Computed values

ordered PbSe₀.₂₅S₀.₇₅ in Pm3̄m, #221; WC; volume: 27.0 A^3/atom
Sn₂GeSiO₈ in P2/m, #10; DFT-PBEsol; volume: 10.4 A^3/atom
titania (TiO₂) in I4/mmm, #139; DFT (LDA); volume: 11.5 A^3/atom; vs lab value: TiO2 (P42/mnm): volume = 10.39 Å³/atom (diffraction)
GeSi₃C₃Sn in P3m1, #156, Pb(Ge) defect, 1 in 4; RPBE (remark: doubtful: it includes the strain energy of another functional's geometry); substitutional energy: 1.27 eV
MgBi₂TiO₆ in R3, #146, Va(Bi)⁰ defect (site 2 of 2), 30-atom cell; DFT (LDA); M_tot per cell: 1.003 Bohr magnetons; maximum site-projected spin moment: 0.173 Bohr magnetons
HInO2 in Pmn21; DFT-PBE; unit cell dimension a: 3.336 angstrom; length of lattice vector b: 4.651 angstrom; c-axis lattice parameter: 5.373 angstrom; density: 5.889 g/cm^3; mean distance to the closest neighbouring atom: 1.447 angstrom; minimum distance between any two atoms: 1.032 angstrom; vs lab value: a = 3.27, b = 4.56, c = 5.26 Å (diffraction, on the paper's own axes), density = 6.25 g/cm³ (X-ray density)
Sb4S3Te3, neutral S-on-Sb antisite (next to 2 S and 4 Te) in a sheet, 20-atom cell, from the pure elements; PET-OMat-S (machine-learned potential); energy of formation: 0.85 eV
La2NP in R-3m, Ca substituting for La, 1 in 14; SevenNet-0 (machine-learned potential); substitutional energy: 0.86 eV
InAlPSb in R3m, #160, Se(P) defect, 1 in 7; DFT-PBEsol; substitutional energy: 0.10 eV
Cs2HfTiBr6 in P-3m1; DFT (LDA) (remark: doubtful: it includes the strain energy of another functional's geometry); CsTiBr₃–CsHfBr₃ mixing energy (P63/mmc endmembers as reference): -6.518 meV per atom
MoSiC2 in P63mc, neutral Mo vacancy, 32-atom cell; DFT-PBE; avg. 1NN radial relaxation around the defect (+ outward, − inward): 0.146 angstrom; maximum change in position of a host atom: 0.174 angstrom
molybdenum mononitride (MoN) in P6₃/mmc, #194, C(N) defect, 1 in 16; DFT-PBE; density of states within about 0.4 eV of the Fermi energy: 0.424 states/eV per atom